compound  symmetry  system  measured  method  remark  result
Ba3SSe2  C2/c  -  -  PET-OMAD-S (machine-learned potential)  -  bulk modulus 40 GPa
CaAuGaAl2  I4mm  -  -  PET-OMat-S (machine-learned potential)  -  volume 20.1 Å³ per atom
Ti3Ge  Pm-3m  -  -  optPBE-vdW  -  density of states within about 0.2 eV of the Fermi level 1.315 states/eV per atom; shear modulus (Hill average) 44.43 GPa; Young's modulus (Hill average) 118.9 GPa; elastic constant C11 143.8 GPa; elastic constant C12 111.3 GPa; elastic constant C13 111.2 GPa
ordered Ga0.4Al0.6P0.8As0.2  #44  biaxially strained by +2.4% in the (010) plane  -  r2SCAN  -  energy relative to the unstrained cell 13.62 meV/atom; mean in-plane stress, positive in tension 4.237 GPa
HfS (hafnium sulfide)  #109  -  -  HSE06  doubtful: it includes the strain energy of another functional's geometry  formation energy -1.66 eV per atom
TaW2ReP4  C2  -  -  r2SCAN  -  volume 14.6 Å³ per atom
MgInCu3Ag  R3m  -  -  HSE06  -  lowest optical phonon at the zone centre (negative if imaginary) 47.59 cm⁻¹
CsRb2CeCl6 (cesium rubidium cerium chloride)  #146  -  -  PBE0  -  largest spin moment on one atom 0.981 μB
In2S3 (indium sulfide)  #12  -  In2S3 (beta, tetragonal, I41/amd): band gap 2.0 eV (single crystal, optical absorption)  HSE06  -  theoretical band gap 1.81 eV
Ba2LaS3 (barium lanthanum sulfide)  #164  -  -  r²SCAN+SOC  -  formation energy -2.42 eV per atom
Zn4InGaO7 (zinc indium gallium oxide)  #194  +3% [1-100] uniaxial strain  -  PET-OMat-S (machine-learned potential)  -  energy relative to the unstrained cell 4.697 meV/atom; uniaxial stress, positive in tension 4.120 GPa
Sr3Ca3GeO8  #12  biaxially strained by -3% in the (001) plane  -  PBEsol  -  energy relative to the unstrained cell 22.02 meV/atom; mean in-plane stress, positive in tension -8.332 GPa